{"formula": "S4SeZn5(100) surface", "sg": "Imm2", "case": "7.7 Å thick layer", "xc": "DFT (r2SCAN)", "ionization energy [eV]": 6.2}
{"formula": "α-SnS", "sg": "Pnma", "case": "sheet, 1 layer", "xc": "HSE06@PBE", "ionization energy [eV]": 5.0, "experimental value": "SnS (Pnma): ionisation energy = 4.71 eV (single crystal, 300 K, XPS)"}
{"formula": "zirconium silicon selenide(100) surface", "sg": "P4/nmm", "case": "7.2 Å thick layer", "xc": "DFT (PBEsol)", "ionization energy [eV]": 4.7}
{"formula": "cuprite cuprous oxide(111) surface", "case": "7.3 Å thick layer", "xc": "PBE+D3", "ionization energy [eV]": 4.9, "experimental value": "ionisation energy = 5.78 eV ((111) face, 90 K, 6 eV laser photoemission)"}
{"formula": "tetragonal silver gallium sulfide(110) surface", "case": "8.0 Å thick layer", "xc": "DFT (PBEsol)", "ionization energy [eV]": 6.0}
{"formula": "SnGeO4", "sg": "I41/a", "case": "(001) surface, 10.7 Å film", "xc": "DFT (PBEsol)", "ionization energy [eV]": 7.9}
{"formula": "YScInN3", "case": "(010) film, about 7 Å thick (on the ordered crystal's own axes), with La for the outermost Y", "xc": "SCAN", "ionization energy [eV]": 3.5}
{"formula": "Cd3Se2Te(10-10) surface", "sg": "P6_3mc", "case": "3.8 Å thick layer", "xc": "HSE06@PBE", "ionization energy [eV]": 5.8}
{"formula": "AsGa2I", "sg": "Cm", "case": "sheet, thickness 1 layer", "xc": "DFT (LDA)", "remark": "doubtful", "ionization energy [eV]": 4.7}
{"formula": "Sb4Se3Te3", "sg": "C2/m", "case": "sheet, 1 layer", "xc": "hybrid DFT (HSE06)", "ionization energy [eV]": 5.4}
{"formula": "Al3As2P(010) surface", "sg": "Imm2", "case": "18.0 Å thick layer", "xc": "DFT (PBE)", "ionization energy [eV]": 5.4}
{"formula": "silicon disulfide", "sg": "P2_1/c", "case": "sheet, 2-layer slab", "xc": "SCAN", "ionization energy [eV]": 6.8}
{"formula": "ferroelectric LiTaO3", "sg": "R3c", "case": "(11-20) surface, 5.1 Å film", "xc": "DFT (PBE)", "ionization energy [eV]": 6.2}
{"formula": "yttrium tantalate(100) surface", "sg": "I-4m2", "case": "4.0 Å thick layer", "xc": "DFT (PBEsol)", "ionization energy [eV]": 7.1}
{"formula": "Ta2O5", "sg": "Cmmm", "case": "(010) surface, 13.1 Å film", "xc": "vdW-DF2", "ionization energy [eV]": 5.7}
{"formula": "lead selenide", "case": "sheet", "xc": "DFT (r2SCAN)", "ionization energy [eV]": 4.6}
{"formula": "platinum disulfide", "sg": "P-3m1", "case": "sheet, 4-layer slab", "xc": "PBE+D3(BJ)", "ionization energy [eV]": 5.3}
{"formula": "CdMnTe2 (cadmium manganese telluride)", "sg": "R3m", "case": "(11-20)-oriented surface, 9.2 Å thick layer", "xc": "DFT (PBE)", "remark": "not the ground state", "ionization energy [eV]": 4.7}
{"formula": "Ga2S3", "sg": "Imm2", "case": "(110) surface, 13.7 Å film", "xc": "hybrid DFT (HSE06)", "ionization energy [eV]": 7.1}
{"formula": "GeSi2C2Sn", "sg": "P3m1", "case": "(11-20) surface, 7.1 Å film", "xc": "r2SCAN+D3(BJ)-ATM", "ionization energy [eV]": 4.6}
{"formula": "zirconia(010) surface", "sg": "Pca2_1", "case": "15.2 Å thick layer", "xc": "DFT (r2SCAN)", "ionization energy [eV]": 7.3}
{"formula": "TiSnO4", "sg": "I-4m2", "case": "(100) surface, 3.8 Å film", "xc": "DFT (LDA)", "ionization energy [eV]": 8.1}
{"formula": "MgSnN2", "sg": "P3m1", "case": "(11-20) surface, 8.6 Å film", "xc": "revTPSS", "ionization energy [eV]": 5.0}
{"formula": "silver aluminum telluride(11-20) surface", "sg": "R-3m", "case": "8.2 Å thick layer", "xc": "PBE+D4", "ionization energy [eV]": 5.5}